First-principles data

We ran rVV10 on TaSnTiS₆ in P3m1 and found that its heat of formation is -1.0 eV per atom. When trigonal Se in P3₁21 (+0.8% biaxial strain parallel to (112̄0)) is calculated with PBEsol+D3 (remark: doubtful: it relaxed to a cell whose proportions differ from the given one's by over 8%), the calculated smallest valence-to-conduction band gap at the same k-point is 0.201 eV. Experiment gives unstrained Se (P3221) a smallest direct gap of 1.95 eV (at an unstated temperature). We ran PBEsol on AuMn₃N in P4̄m2 and found that its V/N is 12 Å³ per atom. We ran HSE06 on PbSrNa₂Br₆ in R3 and found that its calculated smallest valence-to-conduction band gap at the same k-point is 4.848 eV. We ran PET-OMAD-S (machine-learned potential) on CdGa4Sb4S in R3m and found that its lowest Γ-point phonon frequency excluding acoustic modes (imaginary reported as negative) is 28.13 1/cm, its mean phonon thermal conductivity κ_ph at a temperature of 300 K is 11.01 W/mK, its in-plane (⊥ c) lattice thermal conductivity at room temperature is 12.17 W/mK, its κ_ph ∥ c at room temperature is 8.672 W/mK and its isotopically pure lattice thermal conductivity κ_pure at room temperature, averaged over x, y and z is 11.17 W/mK. When Ti₃C₂Ge in P6₃/mmc (+0.8% biaxial strain parallel to (0001)) is calculated with r²SCAN, the (0001) out-of-plane strain is -0.432 %. We ran r2SCAN+D3(BJ)-ATM on Nb₂Ta₅ in R3̄m and found that its V/N is 18 Å³ per atom. When ZrHfSi₂As₂ in P4mm is calculated with optB88-vdW (remark: doubtful), the electronic density of states near the Fermi level (within about 0.2 eV) is 0.344 states/eV per atom.